Simulation summary

Crystal; Space group; Case; Functional; Volume [Å³ per atom]; measured
BaB2O4; I422, no. 97; -; r2SCAN; 16.2; BaB2O4 (R3c): volume = 13.85 Å³/atom (173 K, diffraction)
RbYSe2; P63/mmc; no spin; r2SCAN; 30.7; -